First-principles data

CuTiZrS4 [Imma, No. 74], Va(Ti)× defect, supercell size: 28 atoms | r²SCAN-L | DOS near EF (about ±0.4 eV): 0.222 states/eV per atom
LaScAl2(110) surface [P4/mmm, No. 123], 5.0 Å thick film | DFT-LDA (remark: doubtful: it includes the strain energy of another functional's geometry) | surface energy per unit area: 1.22 J/m2
Ni3CuAl6 [P3m1, No. 156], Zn(Cu) defect, 1 in every 4 substituted | MGGAC | DOS near EF (about ±0.4 eV): 0.208 states/eV per atom
Rb2MnF5 [P4/mmm, No. 123], Va(Rb)× defect, supercell size: 32 atoms | r2SCAN meta-GGA | average outward breathing displacement of the defect's nearest neighbours: 0.104 angstrom | largest displacement of a host atom: 0.131 angstrom
TiRh3 [Pm-3m, No. 221], Hf(Ti) defect, 1 in every 8 substituted | N12 | DOS near EF (about ±0.4 eV): 0.932 states/eV per atom
ordered BiSbS1.5Se1.5, Sn(Sb) defect (6-fold site) in a sheet, 1 in every 12 substituted | DFT (PBEsol) | substitutional energy: -0.05 eV
Pd3S2 [R32], (10-11) surface, 4.4 Å film | PBEsol+DMFT | highest long-lived on-site d-electron moment in the paramagnetic (PM) phase: 0.064 Bohr magnetons | instantaneous d-shell moment (maximum over sites): 0.881 Bohr magnetons | m*/m_band: 1.114
MgFeIr2 [Fm-3m, No. 225] | MVS | magnetic moment per atom: 1.04 μB/atom
Cs2Li3GaO4 [Ibam, No. 72], Ga(Li)× defect (site 1 of 2), supercell size: 40 atoms | evGW0@PBEsol | calculated max. energy gap near EF: 3.670 eV | calculated ε(lowest unoccupied) − ε(highest occupied): 3.670 eV
HgNO3I [Pnma, No. 62], Li(i)× defect, 48-atom cell, chemical potentials of the pure elements | vdW-DF2 (remark: doubtful: it includes the strain energy of another functional's geometry) | defect formation energy: -1.84 eV
Sr3Pt4Ga7 [P-1, No. 2] | HSE03 | DOS near EF (about ±0.4 eV): 0.365 states/eV per atom
bismuth telluride chloride [P6_3mc, No. 186], nanosheet, N = 2 layers | DFT (PBEsol) | calculated Eg: 0.97 eV; vs experiment: bulk BiTeCl (polar hexagonal layered, P63mc): band gap = 0.7 eV (optical spectroscopy)
ScZrIrCo [F-43m, No. 216] | r2SCAN meta-GGA | magnetic moment per atom: 0.26 μB/atom
RbLaSe2(11-20) surface [R-3m, No. 166], 17.6 Å thick film | HSE06 hybrid DFT | avg. NN distance rNN: 3.075 angstrom | slab thickness between the outermost nuclei: 15.89 angstrom | minimum nearest-neighbour distance: 2.863 angstrom
15R-zinc sulphide, Nb(Zn) defect (site 4 of 5), doped with 6.67% niobium | r2SCAN meta-GGA | total spin moment per cell: 2.992 Bohr magnetons
ilmenite-type magnesium metasilicate, Ir(Mg) defect, 1 in every 14 substituted | HSE06 hybrid DFT (remark: doubtful) | calculated max. energy gap near EF: 1.955 eV; vs experiment: undoped MgSiO3 (enstatite, Pbca): band gap = 8.8 eV (300 K, normal-incidence specular reflectance)